Formula & Space group & System & Theory & Theoretical band gap [eV] & experiment \\
\hline
ordered WS$_{0.75}$Se$_{1.25}$ & P3m1, trigonal & - & HSE06@PBE & 1.19 & - \\
Ca$_{4}$GeN$_{4}$ & P2$_{1}$/c, monoclinic & +3% biaxial strain in (010), no Poisson relaxation & r²SCAN+D3(BJ)-ATM & 1.73 & - \\
Co$_{3}$Pt$_{2}$Pd & P4/mmm, tetragonal & [110] axis strained by +1.6%, remaining dimensions unchanged & GGA-PBEsol & 0.00 & - \\
MgZnHfSnO$_{6}$ & R3, rhombohedral & uniaxial strain ∥ [0001]: +1.2% & DFT-LDA & 3.12 & - \\
In4TeSe2S & Fmm2 & - & HSE & 0.39 & - \\
ordered Ga$_{0.75}$Al$_{0.25}$N & Amm2, orthorhombic & uniaxial strain ∥ [010]: +1% & GGA-PBEsol & 2.15 & Ga0.75Al0.25N (alloy, amorphous): optical gap = 4.1 eV (film, from transmission cutoff near 300 nm, UV-visible transmission) \\
La$_{2}$NCl$_{3}$ & Ibam, orthorhombic & (001) biaxial strain, ε = +1% & HSE06@PBE & 4.76 & - \\
Ta$_{2}$NbCN$_{2}$ & P3m1, trigonal & - & PW91 & 0.00 & - \\
ScNbO4 & P-4m2 & - & DFT-LDA & 1.82 & ScNbO4 (monoclinic wolframite-type, P2/c): band gap = 4.8 eV (powder, UV-vis diffuse reflectance) \\
ordered RbBa$_{1.5}$Sr$_{1.5}$ & R3m, rhombohedral & in the Cs$_{2}$Ba$_{3}$Sr$_{3}$ lattice & GGA-PBE & 0.00 & - \\
ordered W$_{0.25}$Mo$_{0.75}$S$_{1.5}$Se$_{0.5}$ & Cm, monoclinic & - & HSE06@PBE & 1.36 & - \\
Al$_{2}$O$_{3}$ & C2/m, monoclinic & in the Ga$_{2}$O$_{3}$ lattice & LAK & 4.38 & unstrained Al2O3 (θ, C2/m): band gap = 7.4 eV \\
MnTe & P6$_{3}$/mmc, hexagonal & (11$\bar{2}$0) biaxial strain, ε = +0.5% & PBE+rVV10L & 0.00 & MnTe (P63/mmc): band gap = 1.3 eV (roughly, an indirect gap, at liquid-helium temperature, on a bulk sample) \\
ordered Sn$_{0.5}$Ge$_{0.5}$Se$_{2}$ & P$\bar{3}$m1, trigonal & (0001) biaxial strain, ε = -1% & DFT-LDA & 0.00 & - \\
TaTiN$_{2}$ & Imm2, orthorhombic & - & SCAN & 0.00 & - \\
B3As2Sb & Imm2 & Imm2 order & PBE0@PBE & 2.05 & - \\